[DFT-PBEsol] orthorhombic MgSiN2 (space group Pna21), +1.2% uniaxial strain along [010]: unit-cell parameter a = 5.250 Å, unit cell dimension b = 6.549 Å, lattice constant c = 4.978 Å, ρ = 3.121 g/cm3, average distance from each atom to its closest neighbor = 1.829 Å, shortest center-to-vertex distance in the N coordination polyhedron = 1.740 Å [observed: MgSiN2 (Pna21): a = 5.271, b = 6.469, c = 4.984 Å (10 K, time-of-flight neutron powder diffraction, on the paper's own axes); unstrained MgSiN2 (Pna21): density 3.12 g/cm³ (X-ray density, X-ray powder diffraction)]